* Pd-Ni-Sn compound PdNiSn2 (P4mm, No. 99), +4.5% biaxial strain parallel to (001): v2-sregTM DOS near E_F (about ±0.2 eV) 0.458 states/eV per atom, ⟨v_F⟩ 5.231 10⁵ m/s
* C18H12N2O2 (P-1, No. 2): HISS calculated band-gap energy 1.99 eV; vs observed: C18H12N2O2 (P-1): optical gap 2.1 eV (film, UV-Vis absorption onset)
* MgAgInSe2S (P1, No. 1), P1-ordered, unlike-pair fraction 50%: HSE06 relative energy vs. Cm ordering -12.34 meV atom⁻¹
* PbTi3O7 (P21/m), -3% uniaxial strain along [100], other dimensions held: r2SCAN calculated E_g^dir 2.688 eV
* Au-Sn compound Au5Sn (C2/m, No. 12): OFR2 calculated band-gap energy 0.00 eV; vs observed: Au5Sn (R32): band gap 0 eV (a metal, no gap)
* Ag2VPO6 (C2/m, No. 12), -1% biaxial strain parallel to (100): PET-MAD-S 1.6 (machine-learned potential) volume per atom 12.1 Å³ per atom; vs observed: unstrained Ag2VPO6 (C2/m): volume 12.33 Å³/atom (diffraction)
* Ga2SbP (Pmc21), on the lattice of Ga2AsP: PET-OMAD-S+D3(BJ) (machine-learned potential) bulk modulus B_0 113 GPa
* LiSr2AuO4 (P4/mmm): LDA hole eff. mass (directional harmonic avg.) 1.191 mₑ, Voigt–Reuss–Hill shear modulus 56.64 GPa, VRH-averaged elastic modulus E 144.6 GPa, elastic stiffness coefficient c11 260.2 GPa, elastic stiffness coefficient c12 67.29 GPa
* lanthanum iridium silicide LaIrSi (P213, No. 198), P = 0.5 GPa: AM05 DOS near E_F (about ±0.4 eV) 0.407 states/eV per atom
* platinum sulfide Pt5S (C2/m, No. 12): HSE06 DOS near E_F (about ±0.2 eV) 0.621 states/eV per atom
* tantalum niobium vanadium nitride TaNb2VN4 (Pmm2, No. 25), +3% biaxial strain parallel to (001), zero out-of-plane strain: PET-OMAD-S+D3(BJ) (machine-learned potential) lowest zone-centre optic mode frequency (negative when imaginary) 160.4 cm⁻¹
* ordered Sr2AsCl0.5Br0.5 (P2/m, No. 10), P2/m-ordered, unlike-pair fraction 46%: HSE06 volume per atom 32.6 Å³ per atom
* Mn-Ag-Sn compound MnAg4Sn (R3m, No. 160): BEEF-vdW (remark: doubtful: it includes the strain energy of another functional's geometry) E_f 0.25 eV/atom
* SrGeTe2 (P4/mmm, No. 123): r2SCAN theoretical density 5.240 g cm⁻³, mean nearest-neighbour distance 3.200 angstrom, unit cell dimension a 4.525 angstrom, cell parameter along the c axis 6.430 angstrom, average distance from the Sr site to its 6 nearest neighbors 3.205 angstrom
* AlGaSe2Te (R3m, No. 160), P = 8 GPa: r2SCAN+D3(BJ) unit cell dimension a 3.633 angstrom, cell parameter along the c axis 53.49 angstrom, theoretical density 6.229 g cm⁻³, mean nearest-neighbour distance 2.547 angstrom, average distance from the Al site to its 6 nearest neighbors 2.593 angstrom
* Co-Cu compound CoCu8 (I4/mmm, No. 139): EAM (force field) (remark: without LO-TO splitting) ω_max(Γ) 246 cm⁻¹
* Zr3Si2GeN8 (Cm, No. 8), P = 10 GPa: r2SCAN hole eff. mass (directional harmonic avg.) 0.812 mₑ
* Ti-Ta compound Ti2Ta5 (I4/mmm, No. 139): PBEsol volume per atom 17.3 Å³ per atom
* Cd3HgTe4 (R3m): r2SCAN hole eff. mass (directional harmonic avg.) 0.127 mₑ
* GeSn6C (Amm2, No. 38): PET-MAD-S 1.6 (machine-learned potential) bulk modulus B_0 50 GPa
* ordered YZrSe1.5S1.5 (Pm, No. 6): HSE06 volume per atom 25.6 Å³ per atom
* Pd-Au-Cu-Sn compound Pd2AuCuSn4 (P-3m1, No. 164): PBEsol DOS near E_F (about ±0.2 eV) 0.353 states/eV per atom
* Sn6Si3C (I-4m2, No. 119): r2SCAN volume per atom 26.1 Å³ per atom
* AlAsSiS (P3m1, No. 156), -0.5% biaxial strain parallel to (0001): rev-vdW-DF2 electron effective mass 0.49 mₑ
* C12H14Cl2P2O8 (P-1, No. 2): HSE06+D3(BJ) (remark: doubtful: it includes the strain energy of another functional's geometry) E_f -0.03 eV/atom
* SrPbHf2O6 (Pmma), Pmma order with 33% unlike pairs: PBEsol strong optical absorption onset E_onset at 10 μm⁻¹ 4.115 eV, 589 nm reflectivity 17.70 %, refractive index n (λ = 589 nm) 2.452, extinction coefficient k at 589 nm 0.000, refractive index n (λ = 193 nm) 2.233, extinction coefficient k at 193 nm 1.669
* zirconium tantalum carbide Zr2Ta2C3 (C2/m, No. 12): HSE03 calculated band-gap energy 0.00 eV
* YbSbO4 (I41/amd, No. 141): mBJ (remark: 4f levels left out) calculated E_g^dir 4.438 eV
* W-Ni-Al compound WNi5Al4 (P4/mmm, No. 123), +3% biaxial strain parallel to (001): HSE06 calculated band-gap energy 0.00 eV
* Cu3AsS4 (P-43m), -0.8% biaxial strain in the (001) plane: LDA calculated band-gap energy 0.00 eV; vs observed: unstrained Cu3AsS4 (enargite, Pmn21): band gap 1.28 eV
* thallium sodium silver oxide TlNa2AgO2 (I4/mmm, No. 139): HSE06 (remark: doubtful: it includes the strain energy of another functional's geometry) E_f -0.75 eV/atom
* W-Co-Ti compound WCo4Ti5 (P4/mmm, No. 123): TPSS (remark: doubtful: the cells may be in different spin or electronic states, so their differences needn't come from the stated change) DOS near E_F (about ±0.2 eV) 1.030 states/eV per atom